DFT results

ClTeZn (P21/m, No. 11); r2SCAN+D3(BJ) (remark: doubtful); density of states N(E) averaged over approximately E_F ± 0.2 eV 0.138 states/eV per atom
LuMg6Sc (P-6m2, No. 187), [11-20], [0001] shear strain component = +5.4%; r2SCAN meta-GGA; density of states N(E) averaged over approximately E_F ± 0.2 eV 0.789 states/eV per atom
Mg2PtPd (Fm-3m), -0.5% uniaxial strain along [111]; r2SCAN meta-GGA; density of states N(E) averaged over approximately E_F ± 0.2 eV 0.347 states/eV per atom; average electron speed at the Fermi level 8.154 10⁵ m/s; total energy per atom referenced to zero strain 0.236 meV/atom; σ_uniaxial (tensile > 0) -0.954 GPa
As2CdSi (P3m1, No. 156), at 1 GPa; DFT-LDA; density of states N(E) averaged over approximately E_F ± 0.2 eV 0.370 states/eV per atom; average electron speed at the Fermi level 4.155 10⁵ m/s
HfN2Ta (P4/mmm, No. 123); PW91; density of states N(E) averaged over approximately E_F ± 0.2 eV 0.378 states/eV per atom; average electron speed at the Fermi level 9.765 10⁵ m/s
Cd2Ta3 (P4/mbm, No. 127); GGA-PBE; density of states N(E) averaged over approximately E_F ± 0.2 eV 0.785 states/eV per atom
δ-NTi, uniaxial strain ∥ [001]: -0.8%; GGA-PBE; density of states N(E) averaged over approximately E_F ± 0.2 eV 0.421 states/eV per atom; average electron speed at the Fermi level 7.070 10⁵ m/s; total energy per atom referenced to zero strain 1.113 meV/atom; σ_uniaxial (tensile > 0) -4.536 GPa
AsGa (P63/mmc, No. 194); r2SCAN meta-GGA; density of states N(E) averaged over approximately E_F ± 0.2 eV 0.409 states/eV per atom; average electron speed at the Fermi level 8.490 10⁵ m/s
CeTe3, nanosheet, both in-plane lattice constants changed by -2%; r2SCAN+rVV10 (remark: doubtful); density of states N(E) averaged over approximately E_F ± 0.2 eV 0.411 states/eV per atom; spin polarization ratio near the Fermi energy 56.64 %
CGeSn2 (P3m1, No. 156); PBE+SOC; density of states N(E) averaged over approximately E_F ± 0.2 eV 0.171 states/eV per atom
HfTe2 (P-3m1, No. 164); PBE+D3(BJ); density of states N(E) averaged over approximately E_F ± 0.2 eV 0.301 states/eV per atom; average electron speed at the Fermi level 5.071 10⁵ m/s
SbSn (P4/mmm, No. 123); PBE+D3(BJ); density of states N(E) averaged over approximately E_F ± 0.2 eV 0.541 states/eV per atom
B2 AlRu; GGA-PBEsol; density of states N(E) averaged over approximately E_F ± 0.2 eV 0.780 states/eV per atom; average electron speed at the Fermi level 5.647 10⁵ m/s; modulus of rigidity (Hill average) 115.1 GPa; modulus of elasticity (Hill average) 293.9 GPa; elastic stiffness c11 338.0 GPa; elastic stiffness c12 160.0 GPa; vs experiment: shear modulus = 106 GPa (polycrystal, experimental column of Table 8), Young's modulus = 267 GPa
AuGaSSe (P-3m1, No. 164); PBE+D3(BJ); density of states N(E) averaged over approximately E_F ± 0.2 eV 0.566 states/eV per atom
Ag6InSn (P4/mmm), -1.5% biaxial strain in the (001) plane; GGA-PBEsol (remark: doubtful); density of states N(E) averaged over approximately E_F ± 0.2 eV 0.348 states/eV per atom
HfIn2O4Pb (P-3m1, No. 164); r2SCAN meta-GGA (remark: doubtful: it relaxed to a cell whose proportions differ from the given one's by over 8%); density of states N(E) averaged over approximately E_F ± 0.2 eV 0.256 states/eV per atom
AuCoSn8 (C222, No. 21), uniaxial strain ∥ [100]: -3%; GGA-PBEsol; density of states N(E) averaged over approximately E_F ± 0.2 eV 0.405 states/eV per atom; total energy per atom referenced to zero strain 7.044 meV/atom; σ_uniaxial (tensile > 0) -3.263 GPa
Li (Fm-3m, No. 225); r2SCAN meta-GGA; density of states N(E) averaged over approximately E_F ± 0.2 eV 0.461 states/eV per atom; average electron speed at the Fermi level 8.727 10⁵ m/s
δ-Sb2Te; DFT-LDA (remark: doubtful); density of states N(E) averaged over approximately E_F ± 0.2 eV 0.087 states/eV per atom
C4Ta3V (C2/m, No. 12); LAK; density of states N(E) averaged over approximately E_F ± 0.2 eV 0.403 states/eV per atom
fcc Y (Fm-3m, No. 225); DFT-LDA; density of states N(E) averaged over approximately E_F ± 0.2 eV 1.450 states/eV per atom; average electron speed at the Fermi level 3.716 10⁵ m/s
In2PSb (P3m1, No. 156), cell parameters taken from In2AsSb; GGA-PBEsol (remark: doubtful); density of states N(E) averaged over approximately E_F ± 0.2 eV 0.066 states/eV per atom
Cr2Li3Zn3 (P4mm, No. 99), (001) biaxial strain, ε = +0.5%; GGA-PBE; density of states N(E) averaged over approximately E_F ± 0.2 eV 0.508 states/eV per atom; spin polarization ratio near the Fermi energy -13.47 %; maximum spin magnetic moment on a single atom 3.671 Bohr magnetons; total energy per atom referenced to zero strain 0.059 meV/atom; mean in-plane stress σ_∥ (positive = tensile) 0.181 GPa
Pt (Fm-3m, No. 225); r2SCAN meta-GGA; density of states N(E) averaged over approximately E_F ± 0.2 eV 1.784 states/eV per atom; average electron speed at the Fermi level 4.224 10⁵ m/s